DFT results

Crystal  Functional  Mean atomic volume [Å³/atom]  lab value
hexagonal MoP  SevenNet-0 (machine-learned potential)  14.6  volume 14.35 Å³/atom (diffraction)